Calculated properties

Task: estimate the r²SCAN result for 2H-Si0.5Ge0.5.
Answer: volume 21.4 Å³ per atom

Task: estimate the PBEsol result for ordered Ga0.75Al0.25P in #156.
Answer: volume 20.2 Å³ per atom

Task: estimate the PBEsol result for B33 HfNi in Cmcm.
Answer: volume 15.6 Å³ per atom

Task: estimate the GFN1-xTB (tight binding) result for ordered WS1.75Se0.25 in #6 (+0.5% uniaxial strain along [010]).
Answer: volume 17.3 Å³ per atom

Q: What does MACE-MPA-0 (machine-learned potential) give for Pb5C3Ge2 in R3m?
A: The volume is 22.3 Å³ per atom.

Q: What does r²SCAN give for Pt5Rh3 in I4/mmm (+1% biaxial strain in the (001) plane)?
A: The volume is 14.8 Å³ per atom.

Q: What does PBE give for indium monotelluride in #140?
A: The volume is 33.8 Å³ per atom.
In experiments on InTe (Fm-3m), the volume is 29.22 Å³/atom (diffraction).

Task: estimate the MACE-MPA-0 (machine-learned potential) result for InAuO in Cmme (at 9 GPa).
Answer: volume 17.6 Å³ per atom

Task: estimate the r²SCAN result for Al3PtRu4Ti2 in #160 (-3% uniaxial strain along [0001]).
Answer: volume 13.7 Å³ per atom

Q: What does SCAN give for rock-salt InN in Fm-3m?
A: The volume is 12.5 Å³ per atom.
Measurements on InN (P63mc) find a volume of 15.39 Å³/atom (diffraction).

Q: What does MACE-MPA-0 (machine-learned potential) give for NiAs-type iron(II) telluride (+1% uniaxial strain along [0001])?
A: The volume is 18.6 Å³ per atom.
Experiment gives unstrained FeTe (P63/mmc) a volume of 17.67 Å³/atom (diffraction).

Task: estimate the MACE-MPA-0+D3(BJ) (machine-learned potential) result for HgCs2F4 in #139 (-1.5% biaxial strain in the (001) plane).
Answer: volume 22.5 Å³ per atom

Q: What does PBE give for SnMo2TiS8 in #12 (-0.8% biaxial strain in the (001) plane)?
A: The volume is 20.6 Å³ per atom.

Task: estimate the SevenNet-l3i5 (machine-learned potential) result for ordered Y2Hf0.5Zr0.5SiO7 in #8.
Answer: volume 15.0 Å³ per atom

Task: estimate the PBEsol result for SnNiCu2 in #216.
Answer: volume 13.3 Å³ per atom
In the lab, SnNiCu2 (Fm-3m) shows a volume of 13.26 Å³/atom (diffraction).

Q: What does PBEsol give for PbAg2GeS4 in #82?
A: The volume is 24.3 Å³ per atom.

Task: estimate the r2SCAN+D4 result for CsSe2O6 in #227.
Answer: volume 13.0 Å³ per atom

Q: What does EAM (force field) give for FeCo2Pt in P2/m?
A: The volume is 11.9 Å³ per atom.

Q: What does rev-vdW-DF2 give for Co2RuSi6 in #164?
A: The volume is 13.5 Å³ per atom.

Task: estimate the PBEsol result for ordered BaSn0.5Ge0.5F6 in #12.
Answer: volume 14.4 Å³ per atom

Q: What does PBE give for SnGa2Cd3O8 in #8 (-1% biaxial strain in the (100) plane)?
A: The volume is 13.2 Å³ per atom.

Q: What does MACE-MPA-0 (machine-learned potential) give for alpha-gallium(III) oxide in #167?
A: The volume is 10.0 Å³ per atom.
Measurements on Ga2O3 (C2/m) find a volume of 10.44 Å³/atom (273 K, diffraction).

Task: estimate the PBEsol result for Pb5STe4 in C2/m.
Answer: volume 31.6 Å³ per atom

Task: estimate the CHGNet 0.3.0+D3(BJ) (machine-learned potential) result for ordered W0.75Mo0.25Se2 in #25.
Answer: volume 20.0 Å³ per atom